Computed values

formula  space group  system  measured  functional  remark  result
CdClI  C2/m  -  -  LDA (VWN)  -  calculated E_g (direct) 2.340 eV
CuInSn2O6  R3  -4.5% uniaxial strain along [0001]  -  DFT-LDA  -  calculated energy band gap 0.00 eV
La2TiGeO7  Cmc21  +3% shear strain between [001] and [100]  -  r2SCAN meta-GGA  doubtful  electron effective mass m* 2.73 m_e
lanthanum bromide (LaBr3)  P63/mmc  -  LaBr3 (P63/m): volume = 30.98 Å³/atom (diffraction)  r2SCAN meta-GGA  -  mean atomic volume 29.3 A^3/atom